Calculated properties

Task: estimate the rSCAN result for S2 Sc2 Te1 [Immm, orthorhombic].
Answer: m_e* 0.76 mₑ

Q: What does PBEsol give for As1 Bi2 S6 Sb1 Se2 [P1, triclinic] (on the lattice of In2SbAsS6Se2) (remark: doubtful)?
A: The m_e* is 1.01 mₑ.

Task: estimate the r2SCAN+D3(BJ) result for Al6Te2Se3S [P3m1].
Answer: m_e* 0.44 mₑ

Q: What does PBEsol give for SrCaPb [Pnma] (+2.4% shear strain between [010] and [001]) (remark: doubtful: the gap is so narrow that the bands may be inverted)?
A: The m_e* is 0.15 mₑ.

Task: estimate the r2SCAN+rVV10+SOC result for C8H8Br4 [P21/c] (remark: doubtful).
Answer: m_e* 2.34 mₑ

Task: estimate the TASK result for Al2 Ga1 In1 N4 [C2/m, monoclinic].
Answer: m_e* 0.38 mₑ

Task: estimate the PBEsol result for In2 Mg1 Se2 Te2 [C2, monoclinic] (-3.6% biaxial strain in the (001) plane, other dimensions held).
Answer: m_e* 0.12 mₑ

Q: What does PBEsol give for Cd2As3I [C2/c] (-1% biaxial strain in the (010) plane)?
A: The m_e* is 0.24 mₑ.

Q: What does r²SCAN give for cubic CaSiO3 perovskite [Pm-3m, cubic] (-1.5% uniaxial strain along [001])?
A: The m_e* is 0.39 mₑ.

Q: What does r2SCAN+D3(BJ) give for Cl3 Li1 Zn1 [Cmc2_1, orthorhombic]?
A: The m_e* is 0.48 mₑ.

Task: estimate the r2SCAN+D3(BJ) result for C2H6Cl5TaTe [Cmc21] (remark: doubtful).
Answer: m_e* 5.14 mₑ

Q: What does PBEsol+D3(BJ) give for rock-salt RbF [Fm-3m, cubic] (+2% uniaxial strain along [001])?
A: The m_e* is 0.46 mₑ.

Task: estimate the rev-vdW-DF2 result for Hf1 S4 Se6 Sn4 [P3m1, trigonal].
Answer: m_e* 0.41 mₑ

Task: estimate the LDA result for Al1 Nb1 O6 Sr2 [Fm-3m, cubic] (+2.25% biaxial strain in the (111) plane) (remark: doubtful: the result may have an error that comes from the set-up or the analysis).
Answer: m_e* 0.88 mₑ

Q: What does r²SCAN give for Al2 Nb1 O8 Ta1 [Pnc2, orthorhombic] (at 12 GPa) (remark: doubtful)?
A: The m_e* is 1.17 mₑ.

Q: What does PBEsol give for Ca2 Cl3 Cs2 F1 H2 [Cmme, orthorhombic]?
A: The m_e* is 0.58 mₑ.

Q: What does rev-vdW-DF2 give for montroydite (HgO) [Pnma]?
A: The m_e* is 1.10 mₑ.

Q: What does TPSS give for Hf2 O8 Si1 Sn1 [P2/m, monoclinic]?
A: The m_e* is 0.45 mₑ.

Task: estimate the rVV10 result for C18H10F3NO6S4 [P-1, triclinic] (at 2 GPa).
Answer: m_e* 5.82 mₑ

Q: What does GAM give for GaInO3 [P2/m]?
A: The m_e* is 0.23 mₑ.

Q: What does optB88-vdW give for Ni1 O4 Pt1 [P-3m1, trigonal] (-1% uniaxial strain along [0001]) (remark: doubtful: the gap is so narrow that the bands may be inverted)?
A: The m_e* is 1.23 mₑ.

Task: estimate the rVV10 result for C6H7NO3 [P2_1/m, monoclinic] (at 3 GPa).
Answer: m_e* 2.82 mₑ

Q: What does SOGGA give for Br6 C3 [P-1, triclinic]?
A: The m_e* is 1.64 mₑ.

Task: estimate the HSE03 result for Ba2Pd2TeSeO12 [C2] (on the lattice of Ca2Pd2TeSeO12).
Answer: m_e* 1.56 mₑ

Task: estimate the PBEsol result for Al3 B1 N6 Sc2 [R3, rhombohedral] (+3% biaxial strain in the (0001) plane).
Answer: m_e* 0.97 mₑ

Q: What does TASK give for beta-Al2TiO5 [Cmcm, orthorhombic] (+2% uniaxial strain along [001], other dimensions held)?
A: The m_e* is 2.48 mₑ.

Task: estimate the LDA result for Ba2 Mg1 S4 Sr1 [P2/m, monoclinic].
Answer: m_e* 0.40 mₑ

Task: estimate the r²SCAN result for Ba1 O6 Pb1 Sn2 [Amm2, orthorhombic] (-1% biaxial strain in the (001) plane).
Answer: m_e* 0.26 mₑ

Q: What does GLLB-SC give for cubic SrSnO3 (+3% biaxial strain in the (111) plane, other dimensions held)?
A: The m_e* is 0.23 mₑ.

Task: estimate the optB88-vdW result for Cd4 Pb1 S3 Se2 [R3m, rhombohedral].
Answer: m_e* 0.18 mₑ

Task: estimate the TASK result for rock-salt ZnO [Fm-3m, cubic] (-1.5% uniaxial strain along [111], other dimensions held).
Answer: m_e* 0.25 mₑ
When unstrained ZnO (P63mc) is measured, the electron mass is 0.24 mₑ.

Task: estimate the LDA+U result for Ag1 Al1 O5 Sc2 [P3m1, trigonal].
Answer: m_e* 0.59 mₑ